trigonal Si2C2H (P-3m1) by r2SCAN+rVV10 => ρ 2.64 g/cm^3, E_compound − E_competing phases 67 meV/atom, cohesive energy per atom 5.70 eV per atom
TiTaVCo3Sn2Bi (Cm) by r2SCAN meta-GGA => bulk modulus 156 GPa
ThCr2Si2-type SrCo2Si2, (001)-oriented surface, alternative termination, non-spin-polarized by DFT (PBEsol) => surface formation energy 1.26 J m-2
monoclinic PoO(TeO3) (C2/c) by HSE06 with spin-orbit coupling where it matters, over all directions => electron effective mass m* 0.65 m_0
RbHg4In2Ga3Se6S6 (P1) by r2SCAN meta-GGA => ρ 5.60 g/cm^3, E_compound − E_competing phases 35 meV/atom, cohesive energy per atom 2.87 eV per atom
tetragonal In15GaN16 (P-42m) by HSE06 hybrid DFT => calculated E_gap with SO coupling 0.60 eV
hexagonal Zr7W2Ge2C8 (P63/mmc) by DFT-LDA => bulk modulus 235 GPa
calcium ferrite-type magnesium aluminum oxide by HSE06 hybrid DFT => calculated band gap 7.14 eV
cubic Sc8N7 (Fm-3m) by r2SCAN meta-GGA => ρ 4.16 g/cm^3, E_compound − E_competing phases 14 meV/atom, cohesive energy per atom 6.42 eV per atom, N(E_F) 0.18 per eV per atom
orthorhombic Co4GeB (Pnma) by r2SCAN meta-GGA => calculated band gap 0.00 eV
trigonal Co3IrPt4 (P-3m1) by r2SCAN meta-GGA => bulk modulus 245 GPa
orthorhombic bismuth(III) oxide (Pnma) by HSE06 hybrid DFT => calculated band gap 3.02 eV [experiment: Bi2O3 (phase not stated): band gap = 2.8 eV (300 K, direct)]
tetragonal STO by HSE06 hybrid DFT => calculated lowest direct bandgap 3.39 eV, calculated E_gap with SO coupling 3.37 eV [experiment: band gap = 3.26 eV (perovskite, single crystal, 3 K, optical absorption), band gap = 3.25 eV (perovskite, single crystal, 8 K, time-gated photoluminescence)]
LaTiSbO6 (P2/m) by r2SCAN meta-GGA => average volume per atom 13.7 Å³ per atom
hexagonal KLaO(CO3) (P-6m2) by DFT (PBEsol) => formation energy -2.38 eV per atom
2H-barium nickelate by r2SCAN+U => G 30 GPa, Young's modulus (Y) 81 GPa
trigonal SrCu2GeSe4 (P3121) by r2SCAN meta-GGA => G 25 GPa, Young's modulus (Y) 65 GPa
triclinic LiZn4AuSi4F30 (P-1) by r2SCAN+rVV10 => ρ 4.38 g/cm^3, E_compound − E_competing phases 24 meV/atom, cohesive energy per atom 4.25 eV per atom
rhombohedral Y2Zr3N4 (R-3m) by r2SCAN meta-GGA => total magnetic moment per atom 0.00 μB/atom
hexagonal RuIr2 (P63/mmc) by r2SCAN meta-GGA => G 154 GPa, Young's modulus (Y) 406 GPa
cubic cobalt antimony sulfide (P213), Fe incorporated on the Co sublattice (FeCo) by the study of a defect (r2SCAN, against HSE06's band edges) => defect formation enthalpy at mid-gap E_F under the growth conditions most favourable to the defect 0.73 eV
monoclinic Ag2CdSiSe3S (Cm) by HSE06+D3 => total magnetic moment per atom 0.00 μB/atom
monoclinic B2SO6 (Cc) by r2SCAN+rVV10 => average volume per atom 11.4 Å³ per atom
tetragonal BiAl2SbO6 (P4/m) by r2SCAN meta-GGA => formation energy -2.30 eV per atom